Calculated properties

As measured, LaGaO3 (R-3c) has a volume of 11.91 Å³/atom (diffraction).
Task: estimate the DFT (PBE) result for rhombohedral LaGaO3 in R-3c, No. 167 (started as R-3c).
Answer: V/N 12.1 Å3/atom

Task: estimate the PET-OMat-S (machine-learned potential) result for Ba4Y2ScSbSe10 in Cm.
Answer: V/N 30.9 Å3/atom

Q: What does MACE-MPA-0 (machine-learned potential) give for MgCdZnO3 in P3m1 (-0.5% biaxial strain in the (0001) plane)?
A: The V/N is 13.7 Å3/atom.

Task: estimate the DFT (LDA) result for Ga4N3Sb in P3m1 (at 0.5 GPa).
Answer: V/N 14.7 Å3/atom

Q: What does DFT (PBE) give for Si3GeO8 in C2, No. 5?
A: The V/N is 15.4 Å3/atom.

Experiment gives PbTe (Fm-3m) a volume of 33.61 Å³/atom (298 K, diffraction).
Task: estimate the DFT (PBE) result for zinc-blende PbTe in F-43m.
Answer: V/N 49.3 Å3/atom

Task: estimate the PET-OMat-S+D3(BJ) (machine-learned potential) result for the gallium aluminum arsenide Ga3AlAs4 in Pmm2, No. 25.
Answer: V/N 22.9 Å3/atom

Q: What does DFT (PBE) give for the tungsten iron cobalt carbide W3FeCo2C in Fd-3m, No. 227?
A: The V/N is 12.2 Å3/atom.

Q: What does MEAM (force field) give for FeCoNi intermetallic in I4mm, No. 107 (at 16 GPa)?
A: The V/N is 10.6 Å3/atom.

Q: What does DFT (PBE) give for the barium titanium tin oxide Ba2TiSnO6 in Pmm2, No. 25 (+1.5% uniaxial strain along [001])?
A: The V/N is 14.1 Å3/atom.

Task: estimate the DFT (PBEsol) result for GdScIr4 intermetallic in F-43m, No. 216.
Answer: V/N 17.1 Å3/atom

Q: What does MACE-MPA-0+D3(BJ) (machine-learned potential) give for Sn3GeO8 in Cmmm, No. 65?
A: The V/N is 11.6 Å3/atom.